{"compound": "Zn2CdO3", "space_group": "Cmc21", "system": "+3% biaxial strain in the (001) plane", "method": "DFT (PBE)", "cell parameter a [Å]": 10.54, "unit cell dimension b [Å]": 6.079, "c-axis lattice parameter [Å]": 5.229, "volumetric mass density [g/cm^3]": 5.772, "average nearest-neighbor distance [Å]": 2.056, "shortest center-to-vertex distance in the O coordination polyhedron [Å]": 2.014}
{"compound": "Hf2ZrSiO8", "space_group": "Cm", "method": "DFT (PBE)", "average volume per atom [Å³ per atom]": 13.0}
{"compound": "HfTi2VO8", "space_group": "Cmmm, orthorhombic", "system": "+1.6% isotropic strain within the (010) plane", "method": "PET-OMat-S (machine-learned potential)", "ΔE vs. the undeformed cell [meV/atom]": 9.588, "mean in-plane stress (negative in compression) [GPa]": 8.329}
{"compound": "Lu2MnCrC4", "space_group": "Pmmn", "method": "DFT (PBE)", "formation enthalpy [eV/atom]": -0.26}
{"compound": "Li2TaNbS6", "space_group": "R3, rhombohedral", "system": "+2% isotropic strain within the (0001) plane", "method": "HSE06@PBE", "computed Eg [eV]": 1.85}
{"compound": "CdCu2O3", "space_group": "P3m1, trigonal", "method": "RPBE", "average DOS within approximately ±0.2 eV of the Fermi level [states/eV per atom]": 0.788, "electron spin polarization in an energy window around EF [%]": -42.92, "largest local spin magnetic moment μ_spin [Bohr magnetons]": 0.508}
{"compound": "C7Si5", "space_group": "P3m1, trigonal", "method": "SevenNet-l3i5 (machine-learned potential)", "minimum optical phonon frequency ω_min at the Γ point (imaginary modes negative) [cm⁻¹]": -40.96}
{"compound": "PbLaScO4", "space_group": "I4mm", "system": "+3% uniaxial strain along [001]", "method": "SevenNet-0 (machine-learned potential)", "ΔE vs. the undeformed cell [meV/atom]": 0.984, "uniaxial stress (tension positive) [GPa]": 0.717}
{"compound": "CaMnSn", "space_group": "P4/nmm", "method": "DFT (LDA)", "remark": "not the ground state", "average DOS within approximately ±0.2 eV of the Fermi level [states/eV per atom]": 0.803, "electron spin polarization in an energy window around EF [%]": -24.64, "largest local spin magnetic moment μ_spin [Bohr magnetons]": 3.861}
{"compound": "NiSb2Te4", "system": "sheet, +3% biaxial strain in its plane", "method": "DFT (PBE)", "work function φ [eV]": 4.39}
{"compound": "Fe2Co4InAl", "space_group": "R-3m, rhombohedral", "system": "+2.4% isotropic strain within the (0001) plane", "method": "DFT (LDA)", "largest local spin magnetic moment μ_spin [Bohr magnetons]": 2.892}
{"compound": "Sc3In2N5", "space_group": "Immm, orthorhombic", "method": "DFT (PBE)", "average volume per atom [Å³ per atom]": 12.2}
{"compound": "ZrTiN2", "space_group": "P4/mmm", "method": "DFT (PBEsol)", "average DOS within approximately ±0.2 eV of the Fermi level [states/eV per atom]": 0.404, "mean magnitude of the group velocity on the Fermi surface [10⁵ m/s]": 7.516, "energy relative to the C2/m phase [meV/atom]": 20.87}
{"compound": "WHfSe2Te2", "space_group": "P-6m2, hexagonal", "method": "DFT (LDA)", "average DOS within approximately ±0.2 eV of the Fermi level [states/eV per atom]": 0.639}
{"compound": "Bi2BrICl4", "system": "two-dimensional (2D) nanosheet, in-plane εxx = εyy = +1.5%", "method": "HSE06@PBE", "computed minimum direct energy gap [eV]": 3.908}
{"compound": "Ni5Au3", "space_group": "I4/mmm", "method": "EAM (force field)", "bulk modulus K [GPa]": 134}
{"compound": "HfZrSnSe6", "system": "two-dimensional (2D) nanosheet, in-plane εxx = εyy = +1.5%", "method": "DFT (PBEsol)", "valence band maximum below the vacuum level [eV]": 5.87}
{"compound": "InGaPAs", "space_group": "P3m1", "method": "GW (G0W0 from PBE)", "computed minimum direct energy gap [eV]": 0.815}
{"compound": "Ti2NbCo4Al5", "space_group": "Pm, monoclinic", "method": "DFT (PBEsol)", "average volume per atom [Å³ per atom]": 13.4}
{"compound": "ZrSiS", "space_group": "P4/nmm, tetragonal", "system": "-1.2% isotropic strain within the (001) plane", "method": "MACE-MPA-0+D3(BJ) (machine-learned potential)", "average volume per atom [Å³ per atom]": 16.0, "measured": "unstrained ZrSiS (P4/nmm): volume = 16.86 Å³/atom (diffraction)"}
{"compound": "HfSi2N4", "space_group": "Pm", "system": "-2% uniaxial strain along [010]", "method": "GFN1-xTB (tight binding)", "average volume per atom [Å³ per atom]": 12.5}
{"compound": "ScInGa2N4", "space_group": "Pm, monoclinic", "system": "uniaxially strained by +4.5% along [100]", "method": "GW (G0W0 from PBE)", "computed minimum direct energy gap [eV]": 1.931}
{"compound": "CuCdO2", "space_group": "P3m1, trigonal", "method": "DFT (LDA)", "average volume per atom [Å³ per atom]": 12.9}
{"compound": "hexagonal diamond Si", "system": "uniaxially strained by +2.4% along [0001], zero transverse strain", "method": "hybrid DFT (HSE06)", "computed minimum direct energy gap [eV]": 1.900, "measured": "unstrained Si (phase not stated): smallest direct gap = 3.4 eV (4 K)"}